Calculations on SrCdAg5 in I-4m2 with LDA (remark: doubtful: it includes the strain energy of another functional's geometry) yield a formation enthalpy of -0.15 eV per atom.
With r2SCAN+SOC, we obtain for LaPdMgGa2 in F222 a formation enthalpy of -0.66 eV per atom.
Calculations on Sn4S7Te in R3m with PET-OMat-S (machine-learned potential) yield a formation enthalpy of -0.33 eV per atom.
Calculations on Tl₂SiSe₃ in P-1, no. 2 with rev-vdW-DF2 (remark: doubtful: it includes the strain energy of another functional's geometry) yield a formation enthalpy of -0.45 eV per atom.
Calculations on Cd₂Hg₂SeSTe₂ in Pm, no. 6 with GGA-PBEsol yield a formation enthalpy of -0.30 eV per atom.
With HSE, we obtain for the Mn-Rh-Al compound MnRh₂Al in Fm-3m, no. 225 a formation enthalpy of -1.00 eV per atom.
With WC, we obtain for Ta₂NbN₃ (tantalum niobium nitride) in P-62c, no. 190 (remark: doubtful: it includes the strain energy of another functional's geometry) a formation enthalpy of -1.56 eV per atom.
Calculations on CsPO3 in Immm with PBEsol+D3(BJ) yield a formation enthalpy of -2.29 eV per atom. Experiment gives CsPO3 (phase not stated) a formation enthalpy of -296.7 kcal/mol (298 K).
With GGA-PBEsol, we obtain for ordered Sr₀.₂₅Ca₀.₇₅S in P4/mmm, no. 123 a formation enthalpy of -2.18 eV per atom.
With AM05, we obtain for MgBaSi (magnesium barium silicide) in P4/nmm, no. 129 a formation enthalpy of 0.18 eV per atom.
With SevenNet-l3i5 (machine-learned potential), we obtain for delta-YH2 in Fm-3m a formation enthalpy of -0.69 eV per atom. Experiment gives it a formation enthalpy of -225 kJ/mol.
With PET-OMAD-S (machine-learned potential), we obtain for TaPt2 in I4/mmm a formation enthalpy of -0.76 eV per atom.